compound & space group & system & functional & volume per atom [Å³/atom] & measured \\
\hline
Ba2LaTaO6 & C2/m & - & PBEsol & 15.8 & - \\
cubic WO$_{3}$ & - & [001] axis strained uniaxially by -0.8% & PBEsol & 13.7 & unstrained WO3 (P21/c): volume = 13.22 Å³/atom (diffraction) \\
MgZnO$_{2}$ & Cm, #8 & Cm site ordering, fraction of unlike pairs = 50% & MACE-MPA-0 (machine-learned potential) & 12.3 & - \\
GaN & P-6m2 & - & PBE & 10.4 & GaN (P63mc): volume = 11.52 Å³/atom (diffraction) \\
In$_{2}$GaAl$_{3}$N$_{6}$ & P3m1, #156 & - & PET-OMAD-S+D3(BJ) (machine-learned potential) & 9.7 & - \\
LiCaGa2 & F-43m & - & PET-MAD-S 1.6 (machine-learned potential) & 18.9 & - \\
PtPd$_{3}$Si$_{4}$ & Pm, #6 & - & r2SCAN & 14.9 & - \\
TiMoC & I$\bar{4}$m2, #119 & - & PBE & 13.0 & - \\